DFT results

compound, symmetry, system, functional, remark, result, expt.
AlTaO4, P-1, P-1 order with 53% unlike pairs, PBEsol, doubtful: it includes the strain energy of another functional's geometry, energy relative to the C2/m order 51.20 meV/atom, -
TiSn2S3Se3, P3m1, +1.6% biaxial strain in the (0001) plane, PBE+D3(BJ), -, "energy relative to the unstrained cell 4.515 meV/atom; mean in-plane stress, positive in tension 2.116 GPa", -
Li2FeTe2, P-4m2, +0.5% biaxial strain in the (001) plane, PBE, not the ground state, lattice constant a 4.432 Å; lattice constant c 6.627 Å; density 4.146 g/cm³; mean distance to the nearest neighbour 2.734 Å; shortest distance from Li to its first shell of neighbours 2.711 Å; longest distance from Li to its first shell of neighbours 2.825 Å, -
Ga2O3, R3m, -, r²SCAN, -, volume 10.2 Å³ per atom, "Ga2O3 (C2/m): volume = 10.44 Å³/atom (273 K, diffraction)"
pyrophanite (MnTiO3), -, -1.5% biaxial strain in the (0001) plane, r²SCAN, -, net moment 0.00 μB per atom, -
AgPbCr2F9, C2/c, -, PBE+U, -, lattice constant a 7.598 Å; lattice constant b 12.52 Å; lattice constant c 7.737 Å; β of the conventional cell 94.50 °, -
GeSi3O8, C2, -1.5% biaxial strain in the (001) plane, HSE06@PBE, -, computed smallest direct gap 6.619 eV, -
NiRu3Si8, Pm-3m, -, LAK, -, energy of formation -0.19 eV per atom, -
SiO2, P3_121, "+3.6% biaxial strain in the (0001) plane, other dimensions held", r²SCAN, -, lowest optical phonon at the zone centre (negative if imaginary) 106.6 cm⁻¹; mean electronic relative permittivity 2.300; long-wavelength refractive index (mean over directions) 1.516; birefringence (extraordinary less ordinary index) -0.001, "unstrained SiO2 (quartz, P3121): refractive index = 1.553 (at 589.3 nm, 293 K), size of the birefringence = 0.0091 (single crystal, at 589 nm, positive uniaxial); unstrained SiO2 (α-quartz, P3121): electronic permittivity = 2.4"
Cd3ZnN, Pm-3m, -, BLYP, -, density of states within about 0.2 eV of the Fermi level 0.536 states/eV per atom, -
zinc-blende AlP, F-43m, +0.5% biaxial strain in the (110) plane, GW (G₀W₀@PBE), -, computed band gap 2.30 eV, unstrained AlP (F-43m): band gap = 2.5 eV
Zr2CN, C2/c, -, SevenNet-0 (machine-learned potential), -, volume 12.8 Å³ per atom, -
Ag6SiWO8, R3, -, PET-OMat-S (machine-learned potential), -, elastic constant C44 15.16 GPa; Poisson's ratio (Hill average) 0.388; longitudinal speed of sound in a polycrystal 3.129 km/s; transverse speed of sound in a polycrystal 1.337 km/s; elastic Debye temperature 178.7 K, -
Mg6ZnSe7, R-3m, -, MACE-MPA-0 (machine-learned potential), -, energy of formation -1.12 eV per atom, -
BaSrIrO4, I4mm, -, MACE-MPA-0 (machine-learned potential), without LO-TO splitting, top optical phonon 555 cm⁻¹, -
RhCu2Al6, C2/m, +2% uniaxial strain along [100], r²SCAN, doubtful, density of states within about 0.2 eV of the Fermi level 0.254 states/eV per atom, -
SiC, P6_3/mmc, -, PBEsol, -, density of states within about 0.2 eV of the Fermi level 0.113 states/eV per atom; energy relative to the R3m structure 707.9 meV/atom, -
ScCoBC, P4mm, -, MACE-MPA-0 (machine-learned potential), without LO-TO splitting, top optical phonon 1124 cm⁻¹, -
hexagonal ReB2, -, at 8 GPa, r²SCAN, -, lattice constant a 2.883 Å; lattice constant c 7.433 Å; density 12.90 g/cm³; mean distance to the nearest neighbour 1.945 Å; shortest distance from Re to its first shell of neighbours 2.214 Å; longest distance from Re to its first shell of neighbours 2.242 Å, "ReB2 (P63/mmc) at ambient pressure: a = 2.9, c = 7.476 Å (powder X-ray diffraction); ReB2 (hexagonal, P63/mmc) at ambient pressure: density = 12.68 g/cm³ (theoretical density from lattice)"
ordered Si2.5Ge0.5N4, Pm, -2.4% uniaxial strain along [010], PBEsol, -, volume 10.6 Å³ per atom, -
Ta3Mo3Al2C4, P3m1, -, revTPSS, -, density of states within about 0.4 eV of the Fermi level 0.421 states/eV per atom, -
CaHg5, F-43m, -, LDA, doubtful, density of states at the Fermi level 0.597 states/eV per atom, -
BaMg2Sb2, P-3m1, -, PBE, -, energy of formation -0.77 eV per atom, -
rutile SnO2, -, +1% biaxial strain in the (001) plane, PBE, -, mean electron mass 0.16 electron masses, unstrained SnO2 (P42/mnm): electron mass = 0.3 m_e (density-of-states)
MgAl2O4, R3m, -0.5% biaxial strain in the (0001) plane, PBE, -, lowest optical phonon at the zone centre (negative if imaginary) 219.7 cm⁻¹; mean electronic relative permittivity 3.125; long-wavelength refractive index (mean over directions) 1.768; birefringence (extraordinary less ordinary index) -0.003, "unstrained MgAl2O4 (Fd-3m): electronic permittivity = 2.95 (square of refractive index, labelled sodium D line); unstrained MgAl2O4 (spinel, Fd-3m): refractive index = 1.718 (at 589 nm)"
LaSnAlTiO6, F-43m, -, PBEsol, -, lattice constant a 7.668 Å; density 6.313 g/cm³; mean distance to the nearest neighbour 2.061 Å, -
ZrVC2, C2/m, +1.6% uniaxial strain along [100], r²SCAN, -, volume 11.1 Å³ per atom, -
GeHfO4, P-3m1, P3m1 order with 38% unlike pairs, PBEsol, -, volume 25.1 Å³ per atom, GeHfO4 (I41/a): volume = 10.34 Å³/atom (diffraction)
CuIn2GeO6, P-6m2, -, MACE-MPA-0 (machine-learned potential), -, shear modulus (Hill average) 36.64 GPa; Young's modulus (Hill average) 101.5 GPa; elastic constant C11 189.3 GPa; elastic constant C12 149.3 GPa; elastic constant C13 123.7 GPa; elastic constant C33 167.5 GPa, -
CoPd3Si4, P4mm, -, PBEsol, -, density of states within about 0.2 eV of the Fermi level 0.245 states/eV per atom, -
TaSi3C4, P3m1, -, SevenNet-0 (machine-learned potential), -, shear modulus (Hill average) 93.34 GPa; Young's modulus (Hill average) 242.2 GPa; elastic constant C11 329.7 GPa; elastic constant C12 126.6 GPa; elastic constant C13 130.1 GPa; elastic constant C33 365.1 GPa, -
h-BN, P63/mmc, -3% uniaxial strain along [1-100], rev-vdW-DF2, -, lattice constant a 2.460 Å; lattice constant c 6.569 Å; density 2.350 g/cm³; mean distance to the nearest neighbour 1.420 Å; shortest distance from B to its first shell of neighbours 1.420 Å; longest distance from B to its first shell of neighbours 1.441 Å, "unstrained BN (h-BN, P63/mmc): density = 2.27 g/cm³; unstrained BN (hexagonal (h-BN), P63/mmc): a = 2.5, c = 6.66 Å"